Computed values

HSE06 hybrid DFT predicts that V6O11 (space group P-1, no. 2) has a total magnetic moment per atom of 0.47 μB/atom. derived from a search for surface states (r²SCAN) gives LaCuSe2 (space group P21/c) a surface-to-bulk band gap ratio (semilocal DFT) of 98 %. an estimate of Ce³⁺'s light (PBEsol ΔSCF and a learned potential's force constants, scaled to measurement) predicts that stillwellite-type lanthanum borogermanate (space group P31, no. 144) has an estimated photon energy of 5d → 4f emission from trivalent cerium of 3.63 eV. RPBE gives the (101) surface of LaPdSn (space group Pnma) a H adsorption energy (RPBE) of -0.33 eV, an adsorption energy of OH calculated with the RPBE functional of -1.43 eV and a difference in adsorption energy (H minus OH) calculated with the RPBE functional of 1.10 eV.